Computed values

MoRuIrO6 [P3m1], -1% biaxial strain in the (0001) plane / HSE / V/N: 9 Å³/atom
Zn4SSe3 [P3m1], -1.5% biaxial strain in the (0001) plane / optB86b-vdW / V/N: 22 Å³/atom
dimolybdenum nitride (Mo2N) [R-3m], at 8 GPa / SCAN+rVV10 / V/N: 12 Å³/atom [measured: Mo2N (I41/amd) at ambient pressure: volume = 11.76 Å³/atom (diffraction)]
TaWSi2C4 [P3m1] / GGA-PBEsol / V/N: 12 Å³/atom